DFT results

delta-TaNO, (001) in-plane biaxial strain of -3% by PET-MAD-S 1.6+D3(BJ) (machine-learned potential) -> atomic volume 12.7 A^3/atom; vs observed: unstrained TaNO (P21/c): volume = 10.66 Å³/atom (diffraction)
Sr₂Mg₃O₅ (Immm, No. 71), +0.8% uniaxial deformation along [001] by SevenNet-l3i5+D3(BJ) (machine-learned potential) -> atomic volume 13.0 A^3/atom
BaCaZnBi₂ (Cmc2₁, No. 36) by PBEsol -> formation energy per atom -0.74 eV/atom
TiAs (P-6m2), -2% biaxial strain in the (0001) plane by HSE12s -> atomic volume 16.7 A^3/atom
dhcp Pd (P6₃/mmc, No. 194) by r2SCAN -> lowest zone-center optical phonon frequency (negative if imaginary) 48.59 1/cm
Al₃GaGeO₈ (Cm, No. 8) by r2SCAN -> Ga–neighbour distance averaged over the 4 closest atoms 1.943 Å, Al–neighbour distance averaged over the 4 closest atoms 1.809 Å
O (C2/m) by BEEF-vdW -> lowest zone-center optical phonon frequency (negative if imaginary) 31.02 1/cm
Sc2AlN3 (I4/mmm), +2% biaxial strain in the (001) plane, other dimensions held by PBE0 -> computed energy gap 2.09 eV
AcInSe₂ (P2₁/m, No. 11) by MN15-L -> hole conductivity effective mass (directional harmonic mean) 1.105 m_e
Ba₂SrAl₂AsP₃ (Cm, No. 8) by SevenNet-0 (machine-learned potential) -> atomic volume 27.2 A^3/atom
MgHfAg4 (Cmmm) by HSE03 -> atomic volume 18.3 A^3/atom
LaSeCl (F4̄3m, No. 216) by SevenNet-0+D3(BJ) (machine-learned potential) -> atomic volume 27.6 A^3/atom
NaAsS₂ (C2/c, No. 15) by LDA -> atomic volume 20.5 A^3/atom; vs observed: NaAsS2 (P21/c): volume = 23.00 Å³/atom (diffraction)
CuNiCo₄ (F4̄3m, No. 216) by LDA -> density of electronic states g(E) within roughly 0.2 eV on either side of the Fermi level 1.642 states/eV per atom, spin polarization ratio near the Fermi energy -69.74 %, highest spin moment of any atom 1.641 μB
Fe₂CoIr₆ (P3̄1m, No. 162) by optB88-vdW -> computed energy gap 0.00 eV
SrHfO₃ (C2/m, No. 12) by PBEsol (remark: without LO-TO splitting) -> maximum zone-center phonon frequency (no LO-TO splitting) 650 1/cm
NbNiCuAl (P6̄m2, No. 187) by HSE06 -> atomic volume 13.8 A^3/atom
Zr₄GeC₂As (P6̄m2, No. 187) by HSE03 -> computed energy gap 0.00 eV
HfSnS₄ (I4̄, No. 82) by PBEsol (remark: without LO-TO splitting) -> maximum zone-center phonon frequency (no LO-TO splitting) 376 1/cm
chalcopyrite MgSiP₂ by r2SCAN -> isotropic shear modulus μ (Hill approximation) 38.43 GPa, polycrystalline Young's modulus (Hill) 99.38 GPa, elastic stiffness constant C11 130.7 GPa, elastic stiffness constant C12 54.85 GPa, elastic stiffness constant C13 66.89 GPa
Zn₂HfSnO₆ (R3, No. 146) by r2SCAN-L -> atomic volume 11.6 A^3/atom
Rb₂ZrCl₆ (P3̄m1, No. 164) by r2SCAN-L -> computed energy gap 3.67 eV
ordered Ga₀.₅Al₀.₅N (Pmmn, No. 59), (100) in-plane biaxial strain of -1% by r2SCAN -> strain-induced change in total energy 3.840 meV/atom, mean biaxial stress (tension positive) -6.708 GPa
K₂NaTlI₄ (P2/m, No. 10) by sX-LDA -> computed energy gap 3.65 eV
TaTiN (P3̄m1, No. 164) by PET-MAD-S 1.6 (machine-learned potential) -> atomic volume 12.9 A^3/atom
IrCu₂ (P3̄m1, No. 164) by optB88-vdW -> ab-plane ρ × λ 7.373 10⁻¹⁶ Ω m², c-axis resistivity–mean free path product 9.229 10⁻¹⁶ Ω m²
CaLaPdZn₂ (Imm2, No. 44), (100) in-plane biaxial strain of +2.4%, no out-of-plane cell relaxation by r2SCAN -> lowest zone-center optical phonon frequency (negative if imaginary) 71.73 1/cm
LaZnGa2 (R-3m), on the lattice of LaAuGa2 by r2SCAN (remark: without LO-TO splitting) -> maximum zone-center phonon frequency (no LO-TO splitting) 182 1/cm
Ba3MgO4 (Cmmm) by r2SCAN+D3(BJ) -> atomic volume 18.5 A^3/atom
B₃PAsSb (P3m1, No. 156) by PET-MAD-S 1.6 (machine-learned potential) -> elastic stiffness constant C44 98.90 GPa, Voigt-Reuss-Hill Poisson ratio ν_VRH 0.175, hardness (Vickers, empirical estimate) 16.73 GPa, longitudinal sound speed in the polycrystalline material 7.510 km/s, transverse sound velocity vt of the polycrystalline aggregate 4.712 km/s, θD^el 634.6 K
Li₂PbGeCl₆ (R3, No. 146) by PBEsol -> total (electronic + ionic) dielectric constant 17.8
MgSnP₂O₈ (C2/m, No. 12) by PBEsol (remark: doubtful) -> hole conductivity effective mass (directional harmonic mean) 1.982 m_e